At the GLLB-SC level, trigonal ZnCdS2 (P3m1, no. 156) shows a calculated band gap of 2.68 eV.

At the B1WC level, trigonal PtSn2HfS8 (P3m1, no. 156) (+3.6% equibiaxial strain in (0001)) shows a calculated band gap of 1.46 eV.

According to DFT (r2SCAN), Mg2Ge2SbPAs2 (P1) (on the lattice of Mg2Sn2SbPAs2) has a calculated band gap of 0.48 eV.

According to HISS, Sr2MnGe2OS6 (P-421m) (spins alternating (100) planes) has a calculated band gap of 4.08 eV. When Sr2MnGe2OS6 (P-421m) is measured, the band gap is 3.51 eV (optical).

At the HSE03 level, Cd3HgSeS3 (Ima2) shows a calculated band gap of 1.21 eV.

At the HSE03 level, trigonal Mn4VTi (P-3m1, no. 164) (at the lattice parameters of TiNbMn4) shows a calculated band gap of 0.00 eV.

According to HISS, IrSnTe4 (C2) has a calculated band gap of 0.00 eV.

According to HSE06+D3(BJ), beta-O (R-3m, no. 166) has a calculated band gap of 4.32 eV.

According to hybrid DFT (HSE06), HfAgSiAs (P4/nmm) (on the lattice of HfCuSiAs) has a calculated band gap of 0.00 eV.

At the r2SCAN+D3(BJ) level, tetragonal ZnSeO4 (I41/a, no. 88) (uniaxially strained by -0.75% along [100]) shows a calculated band gap of 2.83 eV.

According to hybrid DFT (HSE06), cubic In5CaO8 (F-43m, no. 216) (at p = 15 GPa) has a calculated band gap of 0.00 eV.

At the hybrid DFT (HSE06) level, BeHgPbSe4 (C2) shows a calculated band gap of 0.80 eV.

At the DFT (r2SCAN) level, monoclinic PtGe6S2Se5 (C2/m, no. 12) shows a calculated band gap of 0.00 eV.

At the HSE06+D3 level, AuS2Cl (C2221) (+0.5% uniaxial strain along [100]) shows a calculated band gap of 1.72 eV.

According to PBE0, triclinic In3La3Se2S4 (P1, no. 1) (at the lattice parameters of Y3In3Se2S4) has a calculated band gap of 1.79 eV.

At the r2SCAN+rVV10 level, tetragonal Al3Ni4W (I4/mmm, no. 139) (+2% strain along [001], no Poisson relaxation) shows a calculated band gap of 0.00 eV.

At the hybrid DFT (HSE06) level, monoclinic Sc6TeS4 (C2/m, no. 12) shows a calculated band gap of 0.00 eV.

At the hybrid DFT (HSE06) level, monoclinic Sn4CaSr (P2/m, no. 10) shows a calculated band gap of 0.00 eV.

At the r2SCANh level, tetragonal InAuS2 (P42/m, no. 84) shows a calculated band gap of 3.70 eV.

At the rev-vdW-DF2 level, N (Cmcm) (at 3 GPa) shows a calculated band gap of 6.32 eV. As measured, N2 (Pa-3) has an optical gap of 8.5 eV (film, 6 K, VUV absorption).

At the vdW-DF level, triclinic Sn2Ag4Ba2SeS5Te2 (P1, no. 1) shows a calculated band gap of 0.61 eV.

At the AM05 level, trigonal Nb2SnCa3O9 (P-3m1, no. 164) shows a calculated band gap of 0.00 eV.

According to hybrid DFT (HSE06), trigonal ReTiSTe3 (P3m1, no. 156) has a calculated band gap of 0.00 eV.

According to DFT (r2SCAN), monoclinic Sr2Ge3Se8 (C2/m, no. 12) (at p = 2 GPa) (remark: doubtful: the gap is so narrow that the bands may be crossed or inverted) has a calculated band gap of 0.08 eV.

According to DFT (PBEsol), Ta3Ru3GeSi2 (P-62m) has a calculated band gap of 0.00 eV.

According to DFT (r2SCAN), orthorhombic Sr3BaO8 (Pmm2, no. 25) has a calculated band gap of 2.81 eV.

According to DFT (r2SCAN), tetragonal Ni3Cu3Fe (I4mm, no. 107) has a calculated band gap of 0.00 eV.

At the v2-sregTM level, GdMgAsO (P4/nmm) shows a calculated band gap of 1.21 eV.

At the GW (G0W0@r2SCAN) level, C2H2N2S2 (Pbca) (at 1.5 GPa) shows a calculated band gap of 4.85 eV.

According to HSEsol, monoclinic Ni2PtRh2Co3 (Cm, no. 8) has a calculated band gap of 0.00 eV.

At the r2SCAN+D3(BJ) level, triclinic Si2S3Se (P-1, no. 2) (P-1 ordered phase, 0% dissimilar pairs) shows a calculated band gap of 2.80 eV.

At the TM level, FePt2Ni (I4/mmm) shows a calculated band gap of 0.00 eV.